First-principles data

| Crystal | Space group | System | Functional | Remark | Formation energy [eV/atom] | expt. |
|---|---|---|---|---|---|---|
| O6ScSr2Ta | C2/c | - | MACE-MPA-0 (machine-learned potential) | - | -3.37 | - |
| LaN2Y | P4/mmm | - | LDA | - | -1.71 | - |
| In2N3Y | P-3m1 | - | PET-OMat-S (machine-learned potential) | - | -0.43 | - |
| CSi7 | Cm | - | PET-OMAD-S (machine-learned potential) | - | 0.17 | - |
| AsBInSb | R3m | - | LAK | - | 0.10 | - |
| hexagonal rhenium diboride | P63/mmc | - | rev-vdW-DF2 | doubtful: it includes the strain energy of another functional's geometry | -0.44 | - |
| CuSbSe2 (copper antimony diselenide) | R3m | - | SevenNet-l3i5 (machine-learned potential) | - | -0.06 | CuSbSe2 (Pnma): formation enthalpy -98.5 kJ/mol, or -0.255 eV/atom (298 K, EMF) |
| O8Sn3Zr | P2 | - | SevenNet-l3i5+D3(BJ) (machine-learned potential) | - | -2.14 | - |
| ferroelectric LiTaO3 | R3c | started as R3c | PBE | - | -2.73 | formation enthalpy -1416 kJ/mol (rhombohedral, powder, 298 K, oxide melt solution calorimetry with thermochemical cycle) |
| GaSbY4 | R-3m | - | LAK | doubtful: it includes the strain energy of another functional's geometry | -0.46 | - |
| SSe5Sn2Zr | P3m1 | - | SevenNet-l3i5 (machine-learned potential) | doubtful: it includes the strain energy of another functional's geometry | -0.67 | - |
| C5Ge2Si5 | Cm | - | MACE-MPA-0 (machine-learned potential) | doubtful: it relaxed to a cell whose proportions differ from the given one's by over 8% | 0.49 | - |
| NbZr | R-3m | - | LDA | doubtful: it includes the strain energy of another functional's geometry | 0.28 | - |
| CdO2Sn | Cm | ordered Cm structure with 100% unlike-atom pairs | MACE-MPA-0 (machine-learned potential) | - | -1.33 | - |
| Ge2SbScTe5 | P3m1 | - | r²SCAN | doubtful: it includes the strain energy of another functional's geometry | -0.43 | - |
| Ru6Si4SrZr | P6/mmm | - | PBEsol | - | -0.45 | - |
| Cd3HgS2Se2 | Cm | - | r²SCAN | - | -0.63 | - |
| Pt4B3 | C2/c | - | r²SCAN | doubtful: it includes the strain energy of another functional's geometry | -0.06 | - |
| WMo2ReS8 | Pmm2 | - | PBE+D3(BJ) | - | -0.84 | - |
| CoNiPt2Si4 | Pm | - | AM05 | doubtful: it includes the strain energy of another functional's geometry | -0.67 | - |
| SiSn | F-43m | - | MACE-MPA-0 (machine-learned potential) | - | 0.14 | - |
| Eu5Sb2Si2 | Cmce | - | PBE+U | - | -0.71 | - |
| A-type lutetia | - | - | PBE | - | -3.44 | Lu2O3 (body-centred cubic, Ia-3): formation enthalpy -448.9 kcal/mol, or -3.893 eV/atom (298.15 K) |
| CaHf2O6Sr | P4/mmm | - | SevenNet-0 (machine-learned potential) | - | -3.34 | - |